DFT results

compound & space group & system & measured & functional & calculated band gap [eV] \\
\hline
GaSc4C2Sb & P-6m2, no. 187 & - & - & HSE06 & 0.0 \\
Al2CaSe4 & - & (100)-cut slab, around 7 Å in thickness, indices relative to the ordered structure's axes, outermost Se exchanged for Te & - & r2SCAN & 2.9 \\
Bi2CaSrO6 & R3, no. 146 & - & - & HSE06 & 1.6 \\
MgPb4Se4S & I4, no. 79 & - & - & HSE06 & 1.4 \\
Ga2PtZr(001) slab & Pnma, no. 62 & 4.9 Å thick & - & HSE12 & 0.0 \\
ZnIrScY & - & (110)-cut slab, roughly 10 angstroms thick & - & HSE06 & 0.0 \\
Ga5Ba(10-10) slab & P6/mmm, no. 191 & 7.9 Å thick & - & rev-vdW-DF2 & 0.0 \\
Ti8Si & I4/mmm & - & - & HSE06 & 0.0 \\
NbGaSr2O6(100) slab & I4/m, no. 87 & 5.5 Å thick & bulk NbGaSr2O6 (I4/m): band gap 3.8 eV (powder, diffuse reflectance) & HSE06 & 4.7 \\
PtY2Si(010) slab & Amm2, no. 38 & 9.9 Å thick & - & r²SCAN+SOC & 0.0 \\
Ga2PAs & Pmc21, no. 26 & - & GaP0.5As0.5 (alloy, F-43m): band gap 2.05 eV & PBEsol & 0.9 \\
Ta5Pd & P4/mmm & - & - & r²SCAN+rVV10 & 0.0 \\